Formula; Space group; Case; lab value; Theory; Remark; Highest phonon wavenumber at q = 0 (without LO–TO splitting) [cm-1]
tetragonal Ca₄ZnBi; P4mm, tetragonal; -; -; PBE; without LO-TO splitting; 217
monoclinic Sr₃Si₂As₄; C2/c, monoclinic; -; -; PBEsol; without LO-TO splitting; 464
SnO2; P42/mnm; on the lattice of RuO2; unstrained SnO2 (P42/mnm): highest zone-centre phonon 781 cm⁻¹ (Raman); MACE-MPA-0 (machine-learned potential); without LO-TO splitting; 879
C15 CaPd₂; Fd3̄m, cubic; -; -; PBE; without LO-TO splitting; 239
Mg3PAs; Pmm2; -1.5% biaxial strain in the (010) plane; -; PBEsol; without LO-TO splitting; 374
tetragonal KLiSnN₂; P4̄m2, tetragonal; -0.5% (100) biaxial strain; -; PBEsol; without LO-TO splitting; 560
rhombohedral LiAu₃O₂; R3̄m, rhombohedral; -; -; PBEsol; without LO-TO splitting; 729
tetragonal ZrSnS₄; P4̄m2, tetragonal; -; -; PBE; without LO-TO splitting; 359
Cu2CdMnCl6; R3; -; -; MACE-MPA-0 (machine-learned potential); "doubtful: it relaxed to a cell whose proportions differ from the given one's by over 8%; without LO-TO splitting"; 247
tetragonal CrTiN₂; P4/mmm, tetragonal; -; -; SevenNet-l3i5 (machine-learned potential); without LO-TO splitting; 445
SbAlPAs; Pmm2; -; -; PBEsol; without LO-TO splitting; 313
tetragonal CdZn₂Te₃; I4̄m2, tetragonal; -; -; PBE; without LO-TO splitting; 175